| formula | space group | case | theory | volume [Å³/atom] | observed |
|---|---|---|---|---|---|
| Ti0.25Sc0.75B2 | P6/mmm | random alloy | r2SCAN | 9.6 | - |
| ZnVSF5 | P-1, No. 2 | - | r2SCAN | 19.6 | - |
| CoPaTe2 | R3m | - | r2SCAN+rVV10 | 28.4 | - |
| LaV0.75Ti0.25O3 | Pnma, No. 62 | random alloy | r2SCAN+U | 12.3 | - |
| Cd0.938Pd0.062Se | P63mc, No. 186 | random alloy | r2SCAN+rVV10 | 27.8 | - |
| MgTe0.938O0.062 | P63mc | random alloy | r2SCAN+rVV10 | 31.4 | - |
| CuAl0.625In0.375Se2 | I-42d, No. 122 | random alloy | r2SCAN | 22.7 | - |
| Mg0.75Mn0.25Se | F-43m, No. 216 | random alloy | r2SCAN+rVV10 | 25.7 | - |
| Ge0.938Cu0.062Se | Pnma, No. 62 | random alloy | r2SCAN+rVV10 | 23.6 | - |
| Zn0.875Cu0.125O | P63mc, No. 186 | random alloy | r2SCAN | 11.8 | - |
| Hf(S0.889Se0.111)2 | P-3m1, No. 164 | random alloy | r2SCAN+rVV10 | 22.7 | - |
| SrFe2As2 | I4/mmm | - | r2SCAN | 20.0 | volume = 19.04 Å³/atom (diffraction) |
| ordered CdTe0.5Se0.5 | P3m1, No. 156 | - | r2SCAN+rVV10 | 31.4 | - |
| YCr0.5P0.5O4 | I4122, No. 98 | random alloy | r2SCAN+U | 12.6 | - |
| CaAl2Ga2O7 | C2/c, No. 15 | random alloy | r2SCAN | 13.0 | - |
| EuGa2I6 | R3, No. 146 | - | r2SCAN+rVV10 | 40.9 | - |
| Ta2Te2Se | C2/m, No. 12 | - | r2SCAN+rVV10 | 24.9 | - |
| V0.476Ti0.524Te2 | P-3m1 | random alloy | r2SCAN+rVV10 | 26.6 | - |
| Ge2Sb2Se5 | P-3m1 | - | r2SCAN+rVV10 | 24.9 | - |
| Na2TeCl6 | R-3 | - | r2SCAN+rVV10 | 26.2 | - |
| Sb4Te2S | R-3m, No. 166 | - | r2SCAN+rVV10 | 30.4 | - |
| Zn4P6ON12 | I-43m, No. 217 | - | r2SCAN | 11.2 | - |
| PaHCl2 | R3m | - | r2SCAN+rVV10 | 20.8 | - |
| beta-MnTe2O5 | - | - | r2SCAN+U | 15.5 | volume = 15.40 Å³/atom (diffraction) |
| Ni0.125Mg0.875TiO3 | R-3 | random alloy | r2SCAN+U | 10.2 | - |
| Lu6IrO12 | R-3, No. 148 | - | r2SCAN | 12.7 | - |
| YBiOS2 | P4/nmm, No. 129 | - | r2SCAN+rVV10 | 21.2 | - |
| YNiAl3 | Pnma, No. 62 | - | r2SCAN | 17.4 | - |
| Co2Mn0.5V0.5Al | Fm-3m, No. 225 | random alloy | r2SCAN | 11.6 | - |
| Pb0.933Rh0.067Se | Fm-3m, No. 225 | random alloy | r2SCAN+rVV10 | 28.1 | - |
| CoNbTe2 | Cmce, No. 64 | - | r2SCAN+rVV10 | 22.7 | volume = 22.05 Å³/atom (diffraction) |
| Mg0.5Mn0.5Se | F-43m, No. 216 | random alloy | r2SCAN+rVV10 | 25.4 | - |